BiTeI in P3m1, isolated sheet, 2 layers thick by PET-OMAD-S+D3(BJ) (machine-learned potential) => cleavage energy 0.52 J/m²
BNbO4 in I41/amd, (110) surface, 4.4 Å film by DFT-PBE => electron affinity 5.36 eV
Li6VBr2Cl6 in Fm-3m by PET-OMat-S (machine-learned potential) => shear modulus (Hill average) 14.57 GPa, Young's modulus (Hill average) 36.31 GPa, elastic constant C11 39.83 GPa, elastic constant C12 15.90 GPa, elastic constant C44 16.61 GPa, highest zone-centre vibration of the computed cell 410.2 cm⁻¹
γ-MoC in P-6m2, (11-20) surface, 7.2 Å film by DFT-PBEsol => work function 4.31 eV [expt.: MoC (phase not stated): work function 3.8 eV]
ordered In0.2Ga0.4Al0.4Sb in Cm by DFT-PBE => lattice constant a 7.724 Å, lattice constant b 4.460 Å, lattice constant c 18.39 Å
ordered ZnSn0.5Si0.5N2 in Pc by PET-MAD-S 1.6 (machine-learned potential) => volume 11.8 Å³ per atom
In2GaSe3 in P1 by PBE+D3(BJ) => mean electron mass 0.08 electron masses
ordered Ga0.5Al0.5As0.75Sb0.25 in C2, substitutional P impurity at the As site (site 1 of 2), 1 out of 12 by PET-OMat-S+D3(BJ) (machine-learned potential) => substitution energy -0.25 eV
cubic LaAlO3 by DFT-PBEsol => volume 10.8 Å³ per atom [expt.: volume 11.11 Å³/atom (diffraction)]
ScCoSi in Pnma, (010) surface, 5.9 Å film by DFT-r2SCAN (remark: doubtful: it includes the strain energy of another functional's geometry) => surface energy 2.23 J/m²
ZnCd2S3 in Cmc21 by DFT-PBE => energy of formation -0.69 eV per atom
K3SbS4 in I-43m by DFT-r2SCAN => energy of formation -1.08 eV per atom
(110)-oriented alpha-ThSiO4 surface, 10.1 Å slab by DFT-HSE06 => ionization potential 8.08 eV
CdZnTe2 in R3m, neutral Cd vacancy, 28-atom cell by DFT-r2SCAN (remark: doubtful: the moment doesn't fit the electron count, so bands are partly filled on this k-mesh) => net spin moment of the cell 0.754 μB, largest spin moment on one atom 0.088 μB
BiSbSeTe2 in R3m by PBE+D3 (remark: doubtful: it includes the strain energy of another functional's geometry) => energy of formation -0.21 eV per atom
(11-20)-oriented Sc2In surface in P63/mmc, 7.6 Å slab by DFT-PBEsol (remark: doubtful: it includes the strain energy of another functional's geometry) => surface energy 1.28 J/m²